DFT results

At the vdW-DF2 level, Sc3Ru3Ge2Si (space group P-62m) shows a density of states within about 0.2 eV of the Fermi level of 0.294 states/eV per atom.
At the DFT-PBEsol level, CaZn2AlSi (space group Imm2) shows a lowest optical phonon at the zone centre (negative if imaginary) of 110.3 cm⁻¹.
According to DD-PBE0, Pd substituting for Sn in α-PbO2-type SnO2 (space group Pbcn) (1 in 8) has a calculated widest gap near the Fermi level of 3.722 eV and a calculated gap between filled and empty levels of 3.722 eV. Measurements on SnO2 (Pbcn) find a band gap of 3.74 eV (film, optical transmission).
At the DFT-PBEsol level, W3FeS4 (space group P-1) shows an energy of formation of -0.45 eV per atom.
At the DFT-HSE06 level, Ni_Hf (4-fold site) in Hf3Si2 (space group P4/mbm) (sublattice concentration 1/18) (remark: doubtful: it includes the strain energy of another functional's geometry) shows a substitution energy of 1.60 eV.
At the DFT-PBEsol level, Zr_Ti in TiTaGe (space group P31m) (sublattice concentration 1/9) shows a substitution energy of 0.64 eV.
According to DFT-r2SCAN, neutral C_i in NiGe2 (space group Fm-3m) (24-atom supercell) has a largest shift of a host atom of 0.578 Å.
According to r²SCAN+D3(BJ), Na_Zr in CdI2-type ZrTe2 (sublattice concentration 1/9) has a lattice constant a of 4.014 Å, a lattice constant c of 6.592 Å, a mean distance from the doped site to its 6 nearest neighbours of 3.057 Å and a change in volume per atom of -0.489 %.
At the DFT (LDA) level, NbPtGe(11-20) surface (space group P-6m2) (10.8 Å thick film) shows a work function of 5.04 eV.
At the DFT-HSE06 level, Pt6Ag3AuCu4 (space group P1) shows a calculated band gap of 0.00 eV.
According to HISS+SOC, the (100) surface of In2GaAsSb2 (space group I-4m2) (6.6 Å film) has a calculated band gap of 0.71 eV.
According to DFT-r2SCAN, Au4In2SnSb(100) surface (space group I4/mmm) (11.2 Å thick film) has a mean distance to the nearest neighbour of 2.783 Å, a distance between the film's outermost nuclei of 8.626 Å and a shortest distance between two atoms of 2.715 Å.
At the HISS level, La2CuSi(11-20) surface (space group R3m) (4.2 Å thick film) shows a calculated band gap of 0.00 eV.
According to DFT-HSE06, Ca_Li in LiTiIrSi (space group F-43m) (sublattice concentration 1/16) has a calculated widest gap near the Fermi level of 1.777 eV and a calculated gap between filled and empty levels of 0.000 eV.
At the r²SCAN+SOC level, a (10-10) slab of FeB2 (film thickness ~10 Å) shows a calculated band gap of 0.00 eV.
At the r²SCAN+SOC level, LaIrZn(010) surface (space group Pnma) (8.3 Å thick film) (remark: doubtful: it includes the strain energy of another functional's geometry) shows a surface energy of 1.16 J/m².